compound & symmetry & case & functional & result & lab value \\
\hline
GaIn2N5Y2 & C2/m & - & DFT (PBEsol) & lattice constant a 5.773 Å; lattice constant b 3.335 Å; lattice constant c 13.23 Å; density 7.213 g/cm³; mean distance to the nearest neighbour 2.314 Å; mean distance from Ga to its 6 nearest neighbours 2.243 Å & - \\
tantalum diselenide (TaSe2) & - & free-standing 2D crystal & DFT (r2SCAN) & lattice constant a 3.514 Å; height between the outermost atoms 3.248 Å & - \\
TiMoAl6 & C2/m & Sn substituting for Al (next to 8 Al, 3 Mo and 1 Ti), 1 in 18 & DFT (r2SCAN) & lattice constant a 9.282 Å; lattice constant b 3.819 Å; lattice constant c 7.651 Å; mean distance from the doped site to its 12 nearest neighbours 2.862 Å; change in volume per atom 2.066 % & - \\
hcp iron & P6_3/mmc & - & DFT (PBEsol) & lattice constant a 2.429 Å; lattice constant c 3.840 Å; density 9.450 g/cm³; mean distance to the nearest neighbour 2.378 Å; shortest distance between two atoms 2.378 Å & Fe (cubic): density 7874 kg/m³, or 7.874 g/cm³ (298 K) \\
In2PO5 & P-1 & N substituting for O (site 3 of 5), 1 in 20 & DFT (PBE) & lattice constant a 5.327 Å; lattice constant b 6.547 Å; lattice constant c 6.899 Å; mean distance from the doped site to its nearest neighbour 1.607 Å; change in volume per atom -0.011 % & - \\
rhombohedral boron carbide & - & N_C (2-fold site), 1 in 12 & DFT (r2SCAN) & lattice constant a 5.630 Å; lattice constant c 12.10 Å; mean distance from the doped site to its 2 nearest neighbours 1.302 Å; change in volume per atom 0.126 % & - \\
PdTe2 & Pa-3 & Br substituting for Te, 6.25% Br & DFT (PBE) & lattice constant a 6.687 Å; mean distance from the doped site to its 4 nearest neighbours 2.932 Å; change in volume per atom -0.117 % & - \\
Co8Nb3Ta & R3m & Fe_Co (site 1 of 4), 12.5% Fe & DFT (PBEsol) & lattice constant a 4.709 Å; lattice constant c 22.99 Å; mean distance from the doped site to its 6 nearest neighbours 2.349 Å; change in volume per atom 0.349 % & - \\
Nb2W2SSe7 & Pm & Sb substituting for Se (site 7 of 7), 14.3% Sb & r²SCAN+D3(BJ) & lattice constant a 5.764 Å; lattice constant b 3.294 Å; lattice constant c 13.47 Å; mean distance from the doped site to its 3 nearest neighbours 2.934 Å; change in volume per atom 1.738 % & - \\
Ta2Nb3WC6 & C2/m & - & DFT (PBEsol) & lattice constant a 10.38 Å; lattice constant b 3.126 Å; lattice constant c 8.854 Å; density 11.45 g/cm³; mean distance to the nearest neighbour 2.201 Å; β of the conventional cell 115.2 ° & - \\
iridium ditelluride (IrTe2) & - & thin film exposing the (100) face, about 10 Å thick & DFT (PBE) & lattice constant a 4.063 Å; lattice constant b 5.418 Å; mean distance to the nearest neighbour 2.621 Å; height between the outermost atoms 8.585 Å & - \\
PdPt3Si4 & Pm & - & DFT (PBEsol) & lattice constant a 5.557 Å; lattice constant b 3.588 Å; lattice constant c 5.940 Å & - \\
AgCrSe2 & R3m & under +1% of biaxial strain in the (0001) plane & DFT (PBE) & lattice constant a 3.792 Å; lattice constant c 20.91 Å & unstrained AgCrSe2 (ordered low-temperature rhombohedral phase, R3m): a = 3.663, c = 21.154 Å (341 K, neutron powder diffraction) \\
LiNbO3-type zinc metastannate & R3c & - & DFT (r2SCAN) & lattice constant a 5.270 Å; lattice constant c 14.02 Å & a = 5.262, c = 14.003 Å (powder) \\
gold(III) oxide (Au2O3) & Fdd2 & - & DFT (PBEsol) & lattice constant a 10.57 Å; lattice constant b 12.93 Å; lattice constant c 3.923 Å; density 10.95 g/cm³; mean distance to the nearest neighbour 2.002 Å; shortest distance between two atoms 1.982 Å & a = 10.52, b = 12.827, c = 3.838 Å (diffraction, on the paper's own axes), density 11.33 g/cm³ \\
1T-tin diselenide & - & - & PBE+D3(BJ) & lattice constant a 3.844 Å; density 6.021 g/cm³; mean distance to the nearest neighbour 2.732 Å; mean spacing of the layers 5.963 Å & a = 3.811, c = 6.137 Å (powder X-ray diffraction), density 6.01 g/cm³ (trigonal) \\